First-principles data

Within PET-MAD-S 1.6+D3(BJ) (machine-learned potential), LaCl2Br (R-3m) (remark: without LO-TO splitting) is found to have an ω_max(Γ) of 268 1/cm. Within HISS, KH3N3C3O3Cl (R3m) is found to have a computed smallest direct gap of 7.006 eV. Within rSCAN, AuSnBi (F-43m) is found to have an E_form of 0.02 eV/atom. Within r2SCAN, Sc6Sn2C (Fm-3m) is found to have an average DOS within approximately ±0.2 eV of the Fermi level of 1.039 states/eV per atom, a G_VRH of 47.71 GPa, a Hill-averaged Young's modulus of 119.6 GPa, a C11 of 124.2 GPa, a C12 of 59.36 GPa and a C44 of 61.81 GPa. Within r2SCAN, NbSn2PtTe8 (P2/m) is found to have a computed band gap of 0.00 eV. gallium oxide (Ia-3) (P = 3 GPa) was studied in PET-OMat-S (machine-learned potential), where its V/N equals 10.3 Å³/atom. In the lab, Ga2O3 (C2/m) at ambient pressure shows a volume of 10.44 Å³/atom (273 K, diffraction). Within r2SCAN, SrTl (Pm-3m) is found to have a V/N of 33.7 Å³/atom. As measured, it has a volume of 32.58 Å³/atom (diffraction). Ba2CN2Br2 (C2/m) (-1.5% biaxial strain in (001), no Poisson relaxation) was studied in r2SCAN, where its strain energy per atom equals 3.582 meV per atom and its average in-plane stress (σxx + σyy)/2 (tensile > 0) equals -1.474 GPa.